Calculated properties

Li8CuAg2AuSb4 (space group I-42m) / DFT (r2SCAN) / formation enthalpy -0.52 eV atom⁻¹
PtSeSn (space group Pca21) / r²SCAN+rVV10 / formation enthalpy -0.65 eV atom⁻¹
Ti4ON4 (space group I4/mmm) / DFT (r2SCAN) / formation enthalpy -2.06 eV atom⁻¹
Sc3Ru3RhSn (space group R-3m) / DFT (r2SCAN) / formation enthalpy -0.73 eV atom⁻¹
BiRa4Sn (space group I4mm) / DFT (r2SCAN) / formation enthalpy -0.68 eV atom⁻¹
O3TaZn (space group P-1) / DFT (r2SCAN) / formation enthalpy -2.39 eV atom⁻¹
Ag2Mg5Sb4 (space group I-4) / DFT (r2SCAN) / formation enthalpy -0.36 eV atom⁻¹
GaInPb2 (space group P2/c) / DFT (r2SCAN) / formation enthalpy 0.04 eV atom⁻¹
BiS3Sb (space group Pnma) / r²SCAN+rVV10 / formation enthalpy -0.39 eV atom⁻¹
manganese telluride (space group P4/nmm) / r²SCAN+rVV10 / formation enthalpy -0.57 eV atom⁻¹; vs measured: MnTe (P63/mmc): formation enthalpy -26.6 kcal/mol (298 K, calorimetry)
As3Sc4Se (space group Pm-3m) / r²SCAN+rVV10 / formation enthalpy -1.71 eV atom⁻¹
As2CdGe3P4Zn2 (space group Fdd2) / DFT (r2SCAN) / formation enthalpy -0.22 eV atom⁻¹
wurtsalt ZnZrN2 (space group P3m1) / DFT (r2SCAN) / formation enthalpy -1.12 eV atom⁻¹
B4C4CaNa (space group I422) / DFT (r2SCAN) / formation enthalpy -0.15 eV atom⁻¹
Ag4As2Li2S7Te (space group Pm) / DFT (r2SCAN) / formation enthalpy -0.37 eV atom⁻¹
F6SnTi (space group P1) / DFT (r2SCAN) / formation enthalpy -3.19 eV atom⁻¹
Au5CsGa8 (space group P4/mmm) / r²SCAN+rVV10 / formation enthalpy -0.21 eV atom⁻¹
CaCuRh3Zn (space group P-6m2) / DFT (r2SCAN) / formation enthalpy -0.25 eV atom⁻¹
CsInSb4 (space group Fdd2) / r²SCAN+rVV10 / formation enthalpy -0.25 eV atom⁻¹
F9Li5Mg2O2Sr2 (space group P21/m) / DFT (r2SCAN) / formation enthalpy -3.42 eV atom⁻¹
3R-molybdenum ditelluride / vdW-DF-cx / formation enthalpy -0.26 eV atom⁻¹; vs measured: MoTe2 (P21/m): formation enthalpy -84 kJ/mol, or -0.2902 eV/atom (powder, 298.15 K, quoted from O'Hare and Hope)
marcasite-type RuAs2 (space group Pnnm) / DFT (r2SCAN) / formation enthalpy -0.45 eV atom⁻¹
Ca5RhSm2 (space group R-3m) / DFT (r2SCAN) / formation enthalpy -0.20 eV atom⁻¹
CdPt3O7 (space group R-3) / DFT (r2SCAN) / formation enthalpy -0.71 eV atom⁻¹